Simulation summary

Within r²SCAN+D3(BJ), a sheet of CuInTe2 in P-4m2 (5 layers) is found to have an EA of 4.13 eV.
The (010) surface of SrMgF4 (strontium magnesium tetrafluoride) in Cmc2_1 (slab thickness = 22.1 Å) was studied in PBE+D3(BJ), where its ionization potential equals 7.93 eV.
Within LDA, the point defect Te_As in AlAs (aluminium arsenide) (site fraction 1/16) (remark: doubtful: it includes the strain energy of another functional's geometry) is found to have a ΔE_sub of 1.25 eV.
MgSSeSn in R3m was studied in HSEsol, where its calculated direct gap E_g,dir equals 0.978 eV.
The (010) surface of CN3Ti4 in C2/m (slab thickness = 7.5 Å) was studied in PBEsol (remark: doubtful), where its D(E) averaged from about 0.2 eV below to about 0.2 eV above E_F equals 0.390 states/eV per atom.
Within PBEsol, AuLa2Pt3Si2Sn2 in C2 is found to have a cell volume per atom of 20.9 Å³ per atom.
Within PBE, the (111) surface of fcc cobalt metal (slab thickness = 15.9 Å) (remark: doubtful) is found to have a work function φ of 5.21 eV. As measured, Co (fcc, Fm-3m) has a work function of 5 eV.
A sheet of PbSO3 (lead(II) sulfite) was studied in r2SCAN, where its EA equals 1.70 eV.
The point defect V_N (q = 0) (next to 1 Hf, 2 Ti and 3 Zr) in ordered Hf0.25Zr0.5Ti0.25N in P2/m (supercell size: 32 atoms) was studied in r2SCAN, where its D(E) averaged from about 0.4 eV below to about 0.4 eV above E_F equals 0.357 states/eV per atom.
A neutral Zr vacancy in reidite (ZrSiO4) in I41/a (24-atom cell, from the pure elements) was studied in PBE, where its E_form equals 16.48 eV.
BrClCs2I4Sn in I4mm was studied in PBE, where its highest Γ-point phonon frequency of the simulation cell equals 243.6 1/cm and its energy relative to the composition-weighted average of Cs2SnBr2I4 and Cs2SnCl2I4 in their I4/mmm forms equals 0.008 meV/atom.
The point defect I_S in NaCl-type strontium sulphide (site fraction 1/16) was studied in PBEsol, where its lattice parameter a equals 6.007 angstrom, its mean distance between the dopant and its 6 nearest neighbours equals 3.182 angstrom and its atomic volume change ΔΩ/Ω_0 equals 1.488 %.
The (010) surface of BaBrSb in Fdd2 (slab thickness = 7.7 Å) was studied in PW91, where its ionization potential equals 3.07 eV.
Within PBEsol, Nb substituting for Zr in Pb2ZrTiO6 in P4mm (1 in 4) (remark: doubtful) is found to have a net magnetic moment of the simulation cell (spin only) of 0.001 Bohr magnetons and a largest single-site spin moment (m_max) of 0.001 Bohr magnetons.
Within LAK, the point defect As_C (next to 1 Si) in C2HfSi in P3m1 (site fraction 1/16) is found to have a net magnetic moment of the simulation cell (spin only) of 1 Bohr magnetons and a largest single-site spin moment (m_max) of 0.155 Bohr magnetons.
Within RPBE, a (100) film of CoGeIrSi (thickness: approx. 14 Å, indexing: ordered cell, substitution: Ta for outermost Ge) is found to have a D(E) averaged from about 0.2 eV below to about 0.2 eV above E_F of 0.457 states/eV per atom.
Within PBEsol, the point defect H_i (q = 0) in Nb2C (niobium subcarbide) in P-3m1 (biaxially strained by -1% in the (0001) plane, cell of 27 atoms) is found to have a D(E) averaged from about 0.4 eV below to about 0.4 eV above E_F of 0.439 states/eV per atom.
A sheet of ordered W0.5Mo0.5O3 in Pmc2_1 (1-layer) was studied in HSE06@PBE, where its calculated bandgap energy equals 2.79 eV.
WSi2 (tungsten silicide) in Fmmm was studied in PBEsol, where its cell volume per atom equals 13.4 Å³ per atom. In experiments on WSi2 (I4/mmm), the volume is 13.48 Å³/atom (diffraction).
indium aluminum oxide (InAlO3) in R32 was studied in PBEsol, where its average high-frequency dielectric constant equals 4.128, its mean long-wavelength refractive index equals 2.032 and its optical anisotropy Δn (n_e − n_o) equals -0.077.
The point defect Ga_Si (site 1 of 7) in 21R-carborundum in R3m (14.3% Ga-doped) was studied in PBEsol (remark: doubtful), where its net magnetic moment of the simulation cell (spin only) equals 0.133 Bohr magnetons and its largest single-site spin moment (m_max) equals 0.054 Bohr magnetons.
Within PBE, In3Al2AsSb4 in Cm is found to have an average distance between Al and its 4 nearest neighbours of 2.676 angstrom.
Within PBE, a sheet of zirconium tin telluride (ZrSnTe10) (remark: doubtful: the cell and its end members may not have kept one structure) is found to have an enthalpy of mixing from the two-dimensional end members ZrTe5 and SnTe5 of the same structure type of 9.020 meV/atom.
The (11-20) surface of CuInPI in R3m (14.5 Å film) was studied in LDA, where its average nearest-neighbor distance equals 2.352 angstrom, its film thickness t from the outermost nuclear positions equals 13.07 angstrom and its minimum distance between any two atoms equals 2.168 angstrom.
Within PBEsol, the (010) surface of ordered Ga0.5Al0.5As in Cm (slab thickness = 4.0 Å) is found to have a calculated bandgap energy of 1.69 eV.
The point defect V_Se (q = 0) (site 3 of 3) in As2Se3 (arsenic(III) selenide) in C2/m (As-rich environment, 30 atoms per supercell) was studied in LDA (remark: doubtful: it includes the strain energy of another functional's geometry), where its E_form equals 1.31 eV.
Within SevenNet-l3i5 (machine-learned potential), LiAg3H4F8 in R-3m is found to have a G_VRH of 6.64 GPa, a polycrystalline Young's modulus (Hill) of 18.75 GPa, a single-crystal elastic constant C11 of 41.48 GPa, a single-crystal elastic constant C12 of 28.58 GPa, a single-crystal elastic constant C13 of 30.98 GPa and a single-crystal elastic constant C33 of 65.45 GPa.
BaGa4Sn intermetallic in P3m1 was studied in r2SCAN, where its theoretical density equals 6.092 g/cm³, its average nearest-neighbor distance equals 2.890 angstrom, its lattice parameter a equals 4.765 angstrom, its unit-cell edge length c equals 7.416 angstrom, its average distance between Sn and its 4 nearest neighbours equals 2.797 angstrom and its average distance between Ga and its 4 nearest neighbours equals 2.818 angstrom.
The (110) surface of silver cadmium antimonide (AgCdSb) in F-43m (slab thickness = 6.9 Å) was studied in PBE, where its work function φ equals 4.46 eV.
GeSi3 in Pmn21 was studied in PET-OMat-S (machine-learned potential), where its cell volume per atom equals 21.1 Å³ per atom.
Within PBEsol, cubic trilithium bismuthide is found to have a calculated largest gap near E_F of 0.389 eV and a calculated HOMO-LUMO gap of 0.389 eV. When it is measured, the band gap is 0.7 eV (thermal gap).
Within PBEsol, the point defect Cl_Br (q = 0) in a sheet of ordered TiNCl0.5Br0.5 (supercell size: 24 atoms) (remark: doubtful) is found to have an EA of 5.67 eV.